Calculated properties

With PET-OMat-S (machine-learned potential), we obtain for GeHf3Si2N8 (space group Pm, No. 6) a volume of 14.0 Å³/atom.
Calculations on CrSBr (space group Pmmn, No. 59) with rev-vdW-DF2 yield a volume of 22.0 Å³/atom.
Calculations on TiZrCaSrO6 (space group I-4, No. 82) with PBE yield a volume of 12.8 Å³/atom.
Calculations on ferroelectric NbLiO3 with PBEsol yield a volume of 10.5 Å³/atom. Measurements on it find a volume of 10.62 Å³/atom (293 K, diffraction).
Calculations on Nb2C (space group P-3m1, No. 164) with PBE yield a volume of 14.1 Å³/atom.
With SevenNet-0 (machine-learned potential), we obtain for SiGeO4 (space group I41md) a volume of 8.9 Å³/atom.
Calculations on Sn2Hf2S3Te5 (space group Pm, No. 6) with PBE+D3(BJ) yield a volume of 28.3 Å³/atom.
With PET-OMAD-S+D3(BJ) (machine-learned potential), we obtain for 2H beta-GaSe a volume of 22.9 Å³/atom. As measured, it has a volume of 24.24 Å³/atom (diffraction).
With LDA, we obtain for 2H-VS2 (remark: doubtful) a volume of 15.9 Å³/atom.
With PBE, we obtain for AlIn2P2Sb (space group Imm2, No. 44) a volume of 27.5 Å³/atom.
Calculations on zinc-blende GaSb (space group F-43m, No. 216) with r2SCAN yield a volume of 28.9 Å³/atom.
Calculations on Al2PSb (space group Pm, No. 6) with PET-MAD-S 1.6 (machine-learned potential) yield a volume of 24.6 Å³/atom.
Calculations on ReMoS4 (space group Pmmn, No. 59) with PBE+D3(BJ) yield a volume of 17.0 Å³/atom.
With PET-OMat-S (machine-learned potential), we obtain for SnSi5C2 (space group P-42m) a volume of 16.0 Å³/atom.
With PBE, we obtain for Ga2AlP3 (space group Cmc21, No. 36) a volume of 20.9 Å³/atom.
With SevenNet-0 (machine-learned potential), we obtain for CoB (space group Pnma, No. 62) a volume of 7.7 Å³/atom. Experimentally, it has a volume of 7.86 Å³/atom (diffraction).
With rigid-ion Morse (force field), we obtain for Sn2SiGeO8 (space group Immm, No. 71) a volume of 10.4 Å³/atom.
Calculations on PtSnS4 (space group P2/m, No. 10) with LDA yield a volume of 19.1 Å³/atom.
Calculations on Ga2PAs (space group P3m1, No. 156) with PBE yield a volume of 22.2 Å³/atom.
Calculations on Cd2ZnMg3S3Se3 (space group P31m, No. 157) with PBEsol yield a volume of 24.3 Å³/atom.
Calculations on SnGeN2 (space group Ima2, No. 46) with MACE-MPA-0 (machine-learned potential) yield a volume of 14.3 Å³/atom.
With PBEsol, we obtain for Zr7HfN8 (space group C2/m, No. 12) a volume of 11.7 Å³/atom.
Calculations on MoHfN2O2 (space group C2/m, No. 12) with PET-OMAD-S (machine-learned potential) yield a volume of 13.7 Å³/atom.
With r2SCAN, we obtain for AlGaAsP (space group I212121, No. 24) a volume of 21.6 Å³/atom.